Calculated properties

zinc blende ZnS [F-43m]
functional: DFT (LDA)
atomic volume: 19 A^3/atom
experiment: volume = 19.78 Å³/atom (diffraction)

TiPdSi2 [P21/m]
functional: DFT-r2SCAN
lattice constant a: 4.876 Å
lattice constant b: 3.539 Å
c-axis lattice parameter: 6.954 Å
mass density: 5.835 g/cm^3
mean distance to the closest neighbouring atom: 2.426 Å
angle β between the conventional lattice vectors a and c: 93.53 deg

hexagonal WMoS2Se2 [P-6m2]
functional: vdW-DF-cx
theoretical maximum bandgap in the neighbourhood of the Fermi energy: 0.592 eV
theoretical electronic gap between occupied and empty levels: 0.592 eV
experiment: WMoS2Se2 (alloy, P63/mmc): optical gap = 1.74 eV (nanostructure, UV-Vis absorbance)

tetragonal Fe3Co2 [I4/mmm], (001) surface, thickness t = 7.0 Å
functional: DFT-PBEsol
theoretical band gap: 0.0 eV

ScYN2 [P4/mmm], (110) surface, 7.1 Å film
functional: DFT-PBE
electron affinity: 3.0 eV

tetragonal BaAl4 [I4/mmm], (100) surface, thickness t = 6.9 Å
functional: DFT-PBE
E_surf: 0.8 J/m²

AuZnGa, film, in (10-10) orientation,, about 12 Å thick, orientation given in the ordered crystal's axes, with silver in place of the outermost gold
functional: DFT-r2SCAN
near-Fermi-level density of states (DOS, window half-width ≈ 0.2 eV): 0.322 states/eV per atom

monoclinic sodium cuprate(III) [C2/m]
functional: DFT-PBE
atomic volume: 12 A^3/atom
experiment: volume = 11.44 Å³/atom (diffraction)

orthorhombic SnSi3O8 [Immm]
functional: PBE0@PBE
theoretical maximum bandgap in the neighbourhood of the Fermi energy: 6.439 eV
theoretical electronic gap between occupied and empty levels: 6.439 eV

cubic KNaSbNbO6 [F-43m], neutral Na vacancy (V(Na)), 40-atom supercell
functional: DFT-PBE
remark: doubtful
total magnetic moment per cell: 0.231 Bohr magnetons
highest spin magnetic moment among all atomic sites: 0.010 Bohr magnetons

orthorhombic Nb2S5 [Pmmn], nanosheet, 2L
functional: r²SCAN+rVV10
E_vac − E_VBM: 6.9 eV

fcc aluminum, (001) surface, thickness t = 4.0 Å
functional: DFT-PBEsol
near-Fermi-level density of states (DOS, window half-width ≈ 0.2 eV): 0.525 states/eV per atom

orthorhombic germanium telluride [Ibam]
functional: rev-vdW-DF2
lattice constant a: 10.51 Å
lattice constant b: 13.50 Å
c-axis lattice parameter: 4.053 Å
mass density: 4.625 g/cm^3
mean distance to the closest neighbouring atom: 2.780 Å
mean layer spacing: 6.751 Å
experiment: GeTe (R3m): density = 6.14 g/cm³

PdAu, film, in (110) orientation,, thickness ≈ 10 Å, indexed as {100} in the underlying cubic cell, Ag substituted for the outermost Au
functional: r²SCAN+SOC
vacuum work function: 4.7 eV

monoclinic Hf2Ta2NbC5 [C2/m], B-on-C substitution (B(C)) (next to 1 Hf, 2 Nb and 3 Ta), on 1 of 15 sublattice sites
functional: DFT-r2SCAN
near-Fermi-level density of states (DOS, window half-width ≈ 0.4 eV): 0.271 states/eV per atom

monoclinic SnGeS4 [P2/m]
functional: r²SCAN+D3(BJ)
remark: doubtful
direction-averaged hole mass m_h (harmonic mean): 0.794 m₀